First-principles data

Calculations on CdTi [#129] ((001)-plane biaxial strain: +1%) with DFT (PBEsol) yield a phonon contribution to the basal-plane electrical resistivity at 300 K of 21.93 μΩ cm, a ρc (phonon-limited, 300 K) of 26.85 μΩ cm, an electron-phonon coupling strength λ of 0.370 and a mean free path of electrons at 300 K of 8.833 nm. Calculations on TiB2 [P6/mmm] (on the lattice of MgB2) with DFT (PBEsol) yield a phonon contribution to the basal-plane electrical resistivity at 300 K of 9.084 μΩ cm, a ρc (phonon-limited, 300 K) of 10.83 μΩ cm, an electron-phonon coupling strength λ of 0.124 and a mean free path of electrons at 300 K of 26.93 nm. In the lab, unstrained TiB2 (P6/mmm) shows a resistivity of 7 μΩ cm and a resistivity of 6.5 μΩ cm (single crystal, along c, 293 K). Calculations on wolfram [#229] (+2% biaxial strain in (111), no Poisson relaxation) with DFT (PBEsol) yield a phonon contribution to the basal-plane electrical resistivity at 300 K of 6.258 μΩ cm, a ρc (phonon-limited, 300 K) of 6.064 μΩ cm, an electron-phonon coupling strength λ of 0.314 and a mean free path of electrons at 300 K of 15.40 nm. In the lab, unstrained W (bcc, Im-3m) shows an electron–phonon coupling constant of 0.25. In the lab, unstrained W (body-centered cubic, Im-3m) shows a resistivity of 5.5 μΩ cm. With DFT (PBEsol), we obtain for hcp Sr [P63/mmc] (remark: doubtful: the result may have an error that comes from the set-up or the analysis) a phonon contribution to the basal-plane electrical resistivity at 300 K of 29.41 μΩ cm and a ρc (phonon-limited, 300 K) of 18.72 μΩ cm. Measurements on Sr (Fm-3m) find a resistivity of 13.4 μΩ cm (298 K). Measurements on Sr (fcc, Fm-3m) find a resistivity of 13.5 μΩ cm (300 K). Calculations on AlB2-type zirconium boride with r2SCAN meta-GGA yield a phonon contribution to the basal-plane electrical resistivity at 300 K of 4.823 μΩ cm, a ρc (phonon-limited, 300 K) of 5.899 μΩ cm, an electron-phonon coupling strength λ of 0.126 and a mean free path of electrons at 300 K of 47.43 nm. When it is measured, the resistivity is 9.2 μΩ cm (AlB2 type, 293 K). Calculations on CMo2N2Ti [#187] with r2SCAN meta-GGA yield a phonon contribution to the basal-plane electrical resistivity at 300 K of 22.36 μΩ cm, a ρc (phonon-limited, 300 K) of 137.1 μΩ cm, an electron-phonon coupling strength λ of 0.287 and a mean free path of electrons at 300 K of 8.830 nm. With DFT (PBEsol), we obtain for shandite Ni3S2Sn2 ((0001)-plane biaxial strain: -0.75%) a phonon contribution to the basal-plane electrical resistivity at 300 K of 33.48 μΩ cm, a ρc (phonon-limited, 300 K) of 77.13 μΩ cm, an electron-phonon coupling strength λ of 0.397 and a mean free path of electrons at 300 K of 5.791 nm. In the lab, unstrained Ni3S2Sn2 (R-3m) shows a resistivity of 40 μΩ cm (polycrystal, 98% dense, 300 K, Linseis LSR3-800). Calculations on CGeMo2 [#194] (at the lattice parameters of Ti2CGe) with DFT (PBEsol) yield a phonon contribution to the basal-plane electrical resistivity at 300 K of 23.25 μΩ cm, a ρc (phonon-limited, 300 K) of 40.11 μΩ cm, an electron-phonon coupling strength λ of 0.739 and a mean free path of electrons at 300 K of 3.496 nm. Calculations on anti-NiAs-type niobium(III) nitride ((0001)-plane biaxial strain: -2%) with r2SCAN meta-GGA yield a phonon contribution to the basal-plane electrical resistivity at 300 K of 19.40 μΩ cm, a ρc (phonon-limited, 300 K) of 15.62 μΩ cm, an electron-phonon coupling strength λ of 0.164 and a mean free path of electrons at 300 K of 17.53 nm. Experiment gives unstrained NbN (Fm-3m) an electron–phonon coupling constant of 0.906 (by McMillan's formula). Experiment gives unstrained NbN (phase not stated) a resistivity of 78 μΩ cm. With DFT (PBEsol), we obtain for Ti2C [R-3m] a phonon contribution to the basal-plane electrical resistivity at 300 K of 20.37 μΩ cm, a ρc (phonon-limited, 300 K) of 38.95 μΩ cm, an electron-phonon coupling strength λ of 0.323 and a mean free path of electrons at 300 K of 5.834 nm. Calculations on IrAg [P-6m2] (on the lattice of IrCu) with DFT (PBEsol) (remark: doubtful) yield a phonon contribution to the basal-plane electrical resistivity at 300 K of 12.49 μΩ cm and an electron-phonon coupling strength λ of 0.367. With DFT (PBEsol), we obtain for Al [Fm-3m] (+1.5% biaxial strain in the (001) plane) (remark: doubtful: the k-mesh, or the interpolation on it, may be too coarse) a phonon contribution to the basal-plane electrical resistivity at 300 K of 2.515 μΩ cm, a ρc (phonon-limited, 300 K) of 2.560 μΩ cm, an electron-phonon coupling strength λ of 0.441 and a mean free path of electrons at 300 K of 21.14 nm. In experiments on unstrained Al (Fm-3m), the resistivity is 2.65 μΩ cm (bulk metal), the resistivity is 2.82 μΩ cm (300 K) and the electron–phonon coupling constant is 0.4.